{"formula": "ordered Hf₀.₂₅Ti₀.₇₅O₂", "sg": "C2/m", "case": "biaxial ε_∥ = +1.5%, (100) plane", "xc": "MACE-MPA-0+D3(BJ) (machine-learned potential)", "V/N [Å3/atom]": 11.1}
{"formula": "AlO₆Sc₃", "sg": "R3", "case": "at the lattice parameters of Ga₃AlO₆", "xc": "DFT (PBE)", "average nearest-neighbor distance [Å]": 1.902, "Sc-site bond length averaged over the 6 nearest neighbours [Å]": 2.058}
{"formula": "strontium iron niobate (Sr₂FeNbO₆)", "sg": "P4/mmm", "case": "biaxial ε_∥ = +1.5%, (110) plane", "xc": "DFT (r2SCAN)", "magnetization M [μB/atom]": 0.47}
{"formula": "arsenic (As)", "sg": "R-3m", "xc": "PET-MAD-S 1.6 (machine-learned potential)", "V/N [Å3/atom]": 20.0, "lab value": "As (Cmce): volume 22.13 Å³/atom (diffraction)"}
{"formula": "AlN", "sg": "F-43m", "case": "-2% biaxial strain in the (111) plane", "xc": "DFT (r2SCAN)", "remark": "without LO-TO splitting", "highest optical phonon frequency at Γ [cm^-1]": 701, "lab value": "AlN (F-43m): highest zone-centre phonon 646 cm⁻¹ (film, infrared spectroscopic ellipsometry)"}
{"formula": "Al₃Cu₂Rh", "sg": "Fmm2", "xc": "DFT (PBE)", "mean density of states in a window of roughly ±0.2 eV centred on E_F [states/eV per atom]": 0.382}
{"formula": "LiNaP₂Se₄", "sg": "Cm", "xc": "DFT (PBEsol)", "heat of formation [eV per atom]": -0.46}
{"formula": "RuNiCu2", "sg": "Cm", "case": "-1% biaxial strain in the (100) plane", "xc": "DFT (PBE)", "mean density of states in a window of roughly ±0.2 eV centred on E_F [states/eV per atom]": 1.198, "mean carrier speed at the Fermi energy [10⁵ m/s]": 2.101, "spin polarization P close to the Fermi level [%]": -21.30, "largest local magnetic moment (spin contribution) [μB]": 0.248, "strain energy [meV/atom]": 2.973, "mean in-plane stress (negative in compression) [GPa]": -3.819}
{"formula": "Rh₃Ru₂V₃", "sg": "Pbam", "xc": "DFT (PBE)", "largest local magnetic moment (spin contribution) [μB]": 0.000}
{"formula": "NaAlSi", "sg": "P4/nmm", "case": "+1% biaxial strain in the (110) plane", "xc": "PET-OMat-S (machine-learned potential)", "lowest optical-branch frequency at the BZ center (negative for an imaginary mode) [cm^-1]": 108.9}
{"formula": "Ca₂F₆Zn", "sg": "Immm", "xc": "SevenNet-0 (machine-learned potential)", "remark": "without LO-TO splitting", "highest optical phonon frequency at Γ [cm^-1]": 388}
{"formula": "Al₂La₃O₉Ti", "sg": "P4/mmm", "case": "ε_[110] = -2%, uniaxial", "xc": "DFT (PBE)", "V/N [Å3/atom]": 11.4}
{"formula": "Cd₂MgS₅Zn₂", "sg": "R3m", "xc": "DFT (PBE)", "unit cell dimension a [Å]": 4.012, "length of lattice vector c [Å]": 49.56, "density ρ [g cm⁻³]": 3.894, "average nearest-neighbor distance [Å]": 2.422, "minimum first-shell distance around S [Å]": 2.348, "longest S–X distance (X = first-shell neighbor) [Å]": 2.557}
{"formula": "NaNbWO6", "sg": "R3", "xc": "DFT (PBE)", "computed lowest direct bandgap [eV]": 2.283}
{"formula": "ordered Nb₀.₅Ta₀.₅Si", "sg": "P4/mmm", "xc": "r²SCAN+rVV10", "mean density of states in a window of roughly ±0.2 eV centred on E_F [states/eV per atom]": 0.582, "mean carrier speed at the Fermi energy [10⁵ m/s]": 5.983}
{"formula": "AsK₂SbSn₂", "sg": "P3m1", "case": "ε_[1-100] = -1%, uniaxial", "xc": "DFT (PBE)", "V/N [Å3/atom]": 35.2}
{"formula": "Co₂InNi", "sg": "I4/mmm", "case": "biaxial ε_∥ = +1.2%, (001) plane", "xc": "DFT (PBE)", "mean density of states in a window of roughly ±0.2 eV centred on E_F [states/eV per atom]": 1.319, "mean carrier speed at the Fermi energy [10⁵ m/s]": 2.215, "spin polarization P close to the Fermi level [%]": -73.62, "largest local magnetic moment (spin contribution) [μB]": 1.426, "strain energy [meV/atom]": 1.998, "mean in-plane stress (negative in compression) [GPa]": 1.911}
{"formula": "Pb3GeO4", "sg": "Cm", "xc": "DFT (PBEsol)", "remark": "doubtful: it includes the strain energy of another functional's geometry", "heat of formation [eV per atom]": -1.11}
{"formula": "15R-zinc(II) sulfide", "case": "biaxial ε_∥ = -2%, (0001) plane", "xc": "DFT (PBE)", "computed E_gap [eV]": 2.07, "lab value": "unstrained ZnS (phase not stated): band gap 3.66 eV (300 K)"}
{"formula": "beta-lead(IV) oxide", "case": "ε_[110] = +0.8%, uniaxial", "xc": "DFT (PBE)", "computed E_gap [eV]": 0.00, "lab value": "unstrained PbO2 (β, P42/mnm): optical gap 1.7 eV"}
{"formula": "AgGaOS", "sg": "Pmm2", "case": "-2.4% biaxial strain in the (010) plane", "xc": "PW91", "V/N [Å3/atom]": 17.5}
{"formula": "Ba₂CaS₆W", "sg": "I4/m", "xc": "DFT (PBEsol)", "remark": "doubtful: the gap is so narrow that the bands may be inverted", "hole eff. mass (directional harmonic avg.) [m_e]": 0.366}
{"formula": "CdMnSSe", "sg": "Cm", "case": "[010], [001] shear strain component = +2.4%", "xc": "HSEsol", "magnetization M [μB/atom]": 0.00}
{"formula": "HfZrO4", "sg": "Pc", "case": "at 16 GPa", "xc": "DFT (r2SCAN)", "computed E_gap [eV]": 5.00}
{"formula": "ordered Hf₀.₅Zr₀.₅N", "sg": "P-6m2", "xc": "DFT (PBE)", "heat of formation [eV per atom]": -1.72}
{"formula": "Si₅Sn", "sg": "Imm2", "xc": "DFT-LDA", "heat of formation [eV per atom]": 0.07}
{"formula": "GaLi₂SbZn₂", "sg": "R3m", "xc": "vdW-DF", "heat of formation [eV per atom]": -0.27}
{"formula": "orthorhombic tridymite (SiO2)", "sg": "C2221", "xc": "DFT (r2SCAN)", "B_0 [GPa]": 20, "lab value": "SiO2 (amorphous): bulk modulus 37.8 GPa (298 K)"}
{"formula": "Al₅CoNi₂Pt₂", "sg": "C2/m", "case": "ε_[010] = +0.8%, uniaxial", "xc": "WC", "mean density of states in a window of roughly ±0.2 eV centred on E_F [states/eV per atom]": 0.422}
{"formula": "GeO₃Ti", "sg": "Pm-3m", "xc": "DFT (r2SCAN)", "electron effective mass m* [m_e]": 0.29}
{"formula": "beta-tin", "xc": "DFT (PBE)", "unit cell dimension a [Å]": 5.932, "length of lattice vector c [Å]": 3.228, "density ρ [g cm⁻³]": 6.941, "average nearest-neighbor distance [Å]": 3.074, "minimum first-shell distance around Sn [Å]": 3.074, "longest Sn–X distance (X = first-shell neighbor) [Å]": 3.228, "lab value": "a = 5.832, c = 3.182 Å (298 K, diffraction), density 7.31 g/cm³ (white, tetragonal, 298 K)"}
{"formula": "ordered Ga₀.₅Al₀.₅Bi", "sg": "P-4m2", "xc": "PET-OMAD-S (machine-learned potential)", "elastic stiffness coefficient c44 [GPa]": 26.42, "Hill-averaged Poisson ratio": 0.295, "v_L (polycrystal) [km s⁻¹]": 3.186, "aggregate shear-wave velocity V_S [km s⁻¹]": 1.717, "Debye temperature derived from elastic moduli [K]": 179.9}